We ran PET-OMAD-S (machine-learned potential) on SnSi$_{7}$C$_{8}$ (space group #216) and found that its shear modulus (Hill average) is 146.3 GPa, its Young's modulus (Hill average) is 353.0 GPa, its elastic constant C11 is 334.8 GPa, its elastic constant C12 is 133.6 GPa, its elastic constant C44 is 188.0 GPa and its Poisson's ratio (Hill average) is 0.207.
We ran r2SCAN+D3(BJ) on SiTe$_{2}$ (silicon ditelluride) (space group #14) (remark: without LO-TO splitting) and found that its highest zone-center phonon is 399 cm⁻¹.
We ran DFT-PBEsol on ZrPd$_{4}$Pt$_{4}$ (space group #8) and found that its formation energy is -0.49 eV per atom.
We ran PET-OMAD-S (machine-learned potential) on Y$_{2}$PtAg (space group #225) and found that its bulk modulus is 98 GPa.
When AgGaGeO$_{4}$ (space group #82) is calculated with HISS, the calculated smallest direct gap is 4.256 eV.
We ran DFT-PBEsol on Cr$_{6}$AlGa$_{2}$C$_{3}$ (space group #12) and found that its bulk modulus is 187 GPa.
We ran PET-MAD-S 1.6 (machine-learned potential) on InGa$_{2}$AsP$_{2}$ (space group #119) and found that its elastic constant C44 is 50.71 GPa, its Poisson's ratio (Hill average) is 0.258, its Vickers hardness (empirical estimate) is 5.868 GPa, its longitudinal speed of sound in a polycrystal is 5.017 km/s, its transverse speed of sound in a polycrystal is 2.866 km/s and its elastic Debye temperature is 334.0 K.
We ran DFT-HSE06 on InGa$_{2}$Al$_{2}$As$_{5}$ (space group #119) (-3% [110] uniaxial strain) and found that its lattice constant a is 4.034 Å, its lattice constant c is 29.19 Å, its density is 4.777 g/cm³, its mean distance to the nearest neighbour is 2.475 Å, its shortest distance from Ga to its first shell of neighbours is 2.458 Å and its longest distance from Ga to its first shell of neighbours is 2.469 Å.
When In$_{3}$AlAs$_{4}$ (space group #6) is calculated with DFT-r2SCAN, the density is 5.168 g/cm³, the mean distance to the nearest neighbour is 2.550 Å, the lattice constant a is 6.957 Å, the lattice constant b is 4.228 Å, the lattice constant c is 7.331 Å and the β of the conventional cell is 90.04 °.
We ran HISS on MgLu$_{2}$HfO$_{6}$ (space group #148) and found that its calculated band gap is 6.89 eV.
When GaAl$_{3}$AsP$_{2}$Sb (space group #38) is calculated with HISS, the hole mass (harmonic mean over directions) is 0.271 m_e, the shear modulus (Hill average) is 47.97 GPa, the Young's modulus (Hill average) is 119.9 GPa, the highest zone-centre vibration of the computed cell is 430.6 cm⁻¹, the energy of mixing from GaAl3As3Sb and GaAl3P3Sb in the Amm2 structure is -2.449 meV/atom and the Poisson's ratio (Hill average) is 0.250.
We ran DFT-r2SCAN on Gadox (GOS) and found that its volume is 17.2 Å³ per atom. Experimentally, Gd2O2S (P-3m1) has a volume of 17.15 Å³/atom (293 K, diffraction).